{"formula": "B2 TiRu", "sg": "Pm3̄m, #221", "case": "(110) facet, 12.9 Å film", "xc": "PBEsol", "electronic density of states near the Fermi level (within about 0.2 eV) [states/eV per atom]": 0.620}
{"formula": "face-centered cubic Cu", "experiment": "volume = 11.81 Å³/atom (diffraction)", "xc": "LDA", "cell volume per atom [Å³ per atom]": 11}
{"formula": "L10 NiPd", "case": "(110) facet, 7.5 Å film", "xc": "PBEsol", "surface energy σ [J/m2]": 2.1}
{"formula": "Cs2ZrI6", "sg": "Fm-3m", "case": "(111) surface, 6.7 Å film", "xc": "PBE", "electron affinity χ [eV]": 3.6}
{"formula": "LuSH", "sg": "P4/nmm", "case": "neutral H interstitial, 24-atom cell", "xc": "r2SCAN", "maximum atomic displacement in the host lattice [angstrom]": 0.126}
{"formula": "trigonal CO₂", "sg": "P3₁21, #152", "case": "substitutional Ge on the C site, 1 in 9", "xc": "PW91", "remark": "doubtful: it includes the strain energy of another functional's geometry", "energy of substitution [eV]": -1.5}
{"formula": "tetragonal Fe₂CoNi", "sg": "P4/mmm, #123", "case": "(110) facet, 4.1 Å film", "xc": "r2SCAN", "remark": "doubtful: it includes the strain energy of another functional's geometry", "surface energy σ [J/m2]": 2.1}
{"formula": "CuSnO2", "sg": "P4mm", "case": "sheet, 3 layers", "xc": "LDA+U", "remark": "doubtful", "electronic density of states near the Fermi level (within about 0.2 eV) [states/eV per atom]": 0.326}